DFT results

Q: What does r2SCAN+rVV10 give for cubic perovskite caesium calcium chloride [#221]?
A: The formation energy is -2.69 eV/atom.

Q: What does rev-vdW-DF2 give for Bi₃Te₂Se [#164]?
A: The magnetic moment is 0.00 μ_B/atom.

Task: estimate the r²SCAN result for KFe2Al3Si2O10(OH)2 [P1].
Answer: cell volume per atom 11.3 Å³/atom

Q: What does r2SCAN+rVV10 give for Zn₂SnS₄ (zinc tin sulfide) [#121]?
A: The density is 4.07 g/cm3, the energy above the convex hull of competing phases is 49 meV atom⁻¹ and the cohesive energy per atom is 3.46 eV/atom.

Task: estimate the r2SCAN+rVV10 result for a (1 0 0)-oriented surface of Al₂SnO₄ (aluminum tin oxide) [#40].
Answer: valence band maximum below the vacuum level 6.76 eV

Measurements on CoV2O6 (P-1) find a saturation moment per atom of 0.3556 μB (single crystal, in a saturating field, magnetisation).
Q: What does HSE give for γ-cobalt(II) metavanadate [#2] (remark: the magnetic order is undecided)?
A: The magnetic moment is 0.33 μ_B/atom.

Q: What does HSE give for SrCd(CO₃)₂ [#148]?
A: The theoretical smallest direct gap is 6.10 eV.

Q: What does r²SCAN give for RhCu₇ intermetallic [#225]?
A: The cell volume per atom is 11.8 Å³/atom.

Q: What does r²SCAN give for HgP (mercury phosphide) [#166]?
A: The compression modulus is 27 GPa.

Task: estimate the r²SCAN result for Ba₃RuO₆ (barium ruthenium oxide) [#148].
Answer: theoretical electronic band gap 0.00 eV

Task: estimate the r²SCAN result for ErNbSi (erbium niobium silicide) [#129] (remark: 4f moments left out).
Answer: largest atomic magnetic moment 0.19 Bohr magnetons, spontaneous magnetization 0.12 T and abs(P(EF)) 26 %

Task: estimate the r2SCAN+U result for Sc₂V₂O₇ (scandium vanadium oxide) [#227].
Answer: theoretical smallest direct gap 1.09 eV

Q: What does DD-r2SCANH with spin-orbit coupling give for CaGa₂SnN₄ (calcium gallium tin nitride) [#121]?
A: The smallest vertical gap relative to the band gap Eg, both from DD-r2SCANH is 0.00 eV.

Task: estimate the r²SCAN result for a (112̄6)-oriented surface of Sc₃Fe₇B₂ (scandium iron boride) [#166].
Answer: surface energy σ 2.27 J m-2

Task: estimate the r²SCAN result for MnPd4 [I4/m].
Answer: elastic shear modulus 54 GPa and Young modulus 146 GPa

Q: What does r²SCAN give for Ti₄CN₃ [#12]?
A: The formation energy is -1.73 eV/atom.